First-principles data

crystal, symmetry, case, theory, remark, cell volume per atom [Å^3/atom], experiment
L10 CoPt, P4/mmm, +2.4% uniaxial strain along [110], BEEF-vdW, -, 13.8, unstrained CoPt (P4/mmm): volume = 13.34 Å³/atom (diffraction)
boron phosphide, P-6m2, -, rVV10, -, 16.6, BP (F-43m): volume = 11.68 Å³/atom (diffraction)
W7Ir, C2/m, -, SevenNet-0 (machine-learned potential), -, 16.0, -
GeRu2O6, P-31m, -, HSEsol, doubtful, 9.6, -
YSc3Ag6, Amm2, -, PET-MAD-S 1.6 (machine-learned potential), -, 20.1, -
wurtzite CdTe, P63mc, -, CHGNet 0.3.0 (machine-learned potential), -, 36.6, CdTe (F-43m): volume = 34.01 Å³/atom (diffraction)
GeO2, Pna21, -, DFT-PBEsol, -, 15.6, GeO2 (P42/mnm): volume = 9.21 Å³/atom (diffraction)
TiPdIn, P63/mmc, -, LAK, -, 18.4, -
CdSe, P42/mnm, -, PET-MAD-S 1.6 (machine-learned potential), -, 30.3, CdSe (P63mc): volume = 28.05 Å³/atom (diffraction)
Zn2Si2P2SbAs, P1, -, MACE-MPA-0 (machine-learned potential), -, 22.1, -
SiSSe, C2/m, at 4 gigapascals, r²SCAN+D3(BJ), -, 22.1, -
Pb4SnTe5, R-3m, -, DFT-r2SCAN, -, 34.4, -